Computed values

formula, space group, system, method, remark, magnetic moment per atom [μB per atom], measured
tetragonal Mn3PtN, "P-4m2, No. 115", (001)-plane biaxial strain: -3.6%, DFT (PBEsol), -, 0.00, -
tetragonal Fe2RhCo, "P4/mmm, No. 123", -, r2SCAN meta-GGA, -, 2.32, -
tetragonal ZrVCoSi2, "I-4m2, No. 119", -, DFT (PBEsol), -, 0.37, -
hexagonal PdRuSi, "P-62m, No. 189", -, DFT (PBE), -, 0.12, -
monoclinic CdMn5S6, "C2/m, No. 12", -, DFT-LDA, not the ground state, 1.76, -
orthorhombic Co2PtNi, "Cmmm, No. 65", under uniaxial strain of -0.75% in the [001] direction, vdW-DF-C09, -, 1.09, -
orthorhombic Ca2RuO4 (dicalcium ruthenate), "Cmce, No. 64", (001)-plane biaxial strain: -2%, r2SCAN meta-GGA, -, 0.29, -
rhombohedral AgMn3Fe2O8, "R3m, No. 160", under an applied pressure of 3 GPa, DFT (PBEsol), -, 1.14, -
hexagonal BeMnN2, "P6_3/mmc, No. 194", -, WC, -, 0.25, -
rhombohedral CoCu2Al2, "R3m, No. 160", -, DFT (PBEsol), -, 0.18, -
rhombohedral Mn2PI, "R-3m, No. 166", -, DFT (PBE), not the ground state, 1.34, -
TiBiFe2O6, R3, -, vdW-DF-C09, -, 0.02, -
tetragonal BaMn2As2 (barium manganese arsenide), "I4/mmm, No. 139", ferromagnetic, DFT (PBEsol), -, 0.70, -
cubic Mn3CuZn4, "Im-3m, No. 229", -, DFT (PBE), -, 0.00, -
GdAgGe, P-62m, +1.6% biaxial strain in the (0001) plane, DFT-LDA, -, 2.34, -
Tl2VCS, P-6m2, spins ferromagnetic, SCAN, doubtful, 0.20, -
rhombohedral FePd (iron palladium), "R-3m, No. 166", (0001)-plane biaxial strain: -1%, DFT-LDA, -, 1.54, "unstrained Fe0.5Pd0.5 (alloy, Fm-3m): saturation moment per atom 1.604 μB"
tetragonal Co2NiIn, "I4/mmm, No. 139", -, DFT (PBE), -, 0.83, -
monoclinic VCuI2F, "C2/m, No. 12", under an applied pressure of 3 GPa, HSE03, -, 0.00, -
V2Cl3Br3, -, "sheet, on the lattice of Ti2Cl3Br3", PBEsol+U, -, 0.50, -
trigonal MoVS2Te2, "P3m1, No. 156", -, DFT-LDA, -, 0.10, -
CrNbSe4, -, 2D slab, r2SCAN meta-GGA, -, 0.45, -
SbFeS3, R3c, -, DFT (PBEsol), -, 0.00, -
MnPtS2, P-3m1, -, DFT-LDA, not the ground state, 0.00, -
SmLa, Pm-3m, -, DFT (PBEsol), -, 3.45, -
cubic Fe7Co, "Im-3m, No. 229", (001)-plane biaxial strain: +2.4%, DFT (PBEsol), -, 2.26, -
monoclinic CdMnSe2, "Pm, No. 6", -, mBJ, -, 0.00, -
Ni2MnGa, I4/mmm, +3% uniaxial strain along [100], DFT (PBEsol), -, 1.02, unstrained Ni2MnGa (Fm-3m): saturation moment per atom 1.05 μB
tetragonal Li3Cr2Zn3, "P4mm, No. 99", (001)-plane biaxial strain: +0.5%, DFT-LDA, -, 0.95, -
Rb4EuCl6, R-3c, -, PBE+U, -, 0.64, -
tetragonal CaMnSO2, "P4/mmm, No. 123", under an applied pressure of 6 GPa, DFT-LDA, -, 0.00, -
MnBr2, C2/m, -0.8% biaxial strain in the (001) plane, HSEsol, -, 0.00, -